- WMoSe4, sheet, -0.8% biaxial strain in its plane: optB86b-vdW electron affinity (EA) 3.86 eV
- GdFe4Sb12 (Im-3): PBE+U magnetic moment per atom 0.35 μB per atom
- AlTaO4 (P-4m2): GW (G0W0 from PBEsol) calculated Eg 4.81 eV
- AlBP2 (P3m1), -2% (0001) biaxial strain: DFT (PBE) (remark: doubtful) conduction-band effective mass 0.39 m_0
- ZrSiO4 (P321): revTPSS calculated Eg 5.04 eV [expt.: ZrSiO4 (I41/amd): band gap = 7.1 eV (estimate from synchrotron-excited luminescence spectra)]
- SrCdVO4 (I4mm): DFT (PBE) near-Fermi-level density of states (DOS, window half-width ≈ 0.2 eV) 0.345 states/eV per atom, near-EF spin polarization 80.41 %, largest local spin magnetic moment μ_spin 0.630 μB
- hexagonal Co2Ge (P63/mmc), at 6 GPa: DFT (PBE) relative change in volume ΔV/V0 -2.737 %
- Mg3ZnO4 (P4/mmm): r2SCAN meta-GGA volume per atom 9.4 Å3/atom
- CaH2O2, atomically thin sheet, biaxial in-plane strain ε = +3%: MACE-MPA-0 (machine-learned potential) lowest q = 0 optical phonon frequency ν_opt (minus sign if imaginary) 240.7 cm-1
- vacancy-ordered double perovskite K2PtBr6 (Fm-3m): AM05 volume per atom 31.2 Å3/atom [expt.: volume = 30.80 Å³/atom (diffraction)]
- TlCrVO5 (Pmn21): PBE+U volume per atom 18.4 Å3/atom
- In2GaAlO6 (R3), uniaxial strain ε = -1.5% along [1-100]: HSE06@PBE calculated Eg^dir 3.813 eV
- FePd (R-3m): DFT (PBEsol) magnetic moment per atom 1.59 μB per atom [expt.: Fe0.5Pd0.5 (alloy, Fm-3m): saturation moment per atom = 1.586 μB]
- face-centered tetragonal In: r2SCAN+D3(BJ) volume per atom 25.7 Å3/atom [expt.: volume = 25.49 Å³/atom (diffraction)]
- GeP, sheet, +1.5% biaxial strain in its plane: WC VBM depth below vacuum 5.67 eV
- Zn3S2Se (Cm), -2.4% uniaxial strain along [100], other dimensions held: DFT (PBEsol) calculated Eg^dir 1.817 eV
- CaMg2Bi2 (P-3m1), +1% (0001) biaxial strain: GW (G0W0 from PBE) calculated Eg^dir 0.942 eV
- Si5Ge4Sn (R3m): LAK volume per atom 23.3 Å3/atom
- CuMnO2 (P-1), uniaxial strain ε = +3% along [001]: DFT (PBE) conduction-band effective mass 0.99 m_0
- Ga2SeS (P-3m1): CHGNet 0.3.0+D3(BJ) (machine-learned potential) volume per atom 22.3 Å3/atom
- InGa2P3 (Cm), uniaxial strain ε = +0.75% along [100]: DFT (PBE) reciprocal of the direction-averaged inverse hole effective mass 0.247 m_0
- Sc2AlN3 (C2/c): DFT (PBEsol) volume per atom 10.3 Å3/atom
- FeCoNi2B4 (Pmm2), sheared by +1.5% between the [100] and [010] axes: DFT (PBE) average nearest-neighbor distance ⟨dNN⟩ 1.952 Å, minimum first-shell coordination distance d_min of Fe 2.076 Å, longest Fe–neighbour distance in the first coordination sphere 2.160 Å
- LiBSiO4 (I-4): DFT (PBEsol) lowest q = 0 optical phonon frequency ν_opt (minus sign if imaginary) 259.9 cm-1, average ε∞ 2.756, direction-averaged n(0) 1.660, extraordinary minus ordinary refractive index 0.012